Simulation summary

Within DFT (r2SCAN), MnO8RbSn3 (space group Cm) is found to have a magnetic moment of 0.31 μB/atom.

bcc Fe (+2% biaxial strain parallel to (001)) was studied in DFT-PBEsol, where its magnetic moment equals 2.20 μB/atom. When unstrained Fe (Im-3m) is measured, the saturation moment per atom is 2.22 μB (magnetization).

Within DFT-PBEsol, CoNiPt2 (space group Pmmm) ((001) biaxial strain, ε∥ = -4.5%, ε⊥ = 0) is found to have a magnetic moment of 0.74 μB/atom.

Within DFT (r2SCAN), Cr3O8SbZn2 (space group C2/m) is found to have a magnetic moment of 0.21 μB/atom.

Within PBE+U, InO2V (space group Fd-3m) is found to have a magnetic moment of 0.50 μB/atom.

Within DFT-PBE, C2Ir5Sc2V (space group P4/mbm) is found to have a magnetic moment of 0.00 μB/atom.

FeLaO3 (space group Pm-3m) (with the lattice vectors of LaAlO3) was studied in DFT-PBEsol, where its magnetic moment equals 0.51 μB/atom. In the lab, unstrained FeLaO3 (orthorhombic perovskite, Pnma) shows a saturation moment per atom of 0.0088 μB (single crystal, in a saturating field, weak ferromagnetic moment of canted antiferromagnet, bulk).

Mn2Sb (space group P4/nmm) (spins ferromagnetic) was studied in DFT-PBE, where its magnetic moment equals 1.69 μB/atom. When Mn2Sb (P4/nmm) is measured, the net moment is 0.58 μB/atom (roughly, on a bulk sample).

Ru3Co2NiCu2 (space group C222) was studied in revPBE, where its magnetic moment equals 0.37 μB/atom.

CaMnSe3 (space group I4/m) (+1.5% biaxial strain in the (110) plane, other dimensions held) was studied in DFT-PBE (remark: not the ground state; doubtful: the cell's symmetry or starting geometry may have kept it from a lower structure), where its magnetic moment equals 0.01 μB/atom.

FePt (space group R-3m) was studied in DFT (LDA), where its magnetic moment equals 1.52 μB/atom. Experiment gives FePt (P4/mmm) a net moment of 1.7 μB/atom.

beta-CrO4P (space group Cmcm) was studied in DFT-PBEsol (remark: not the ground state), where its magnetic moment equals 0.50 μB/atom.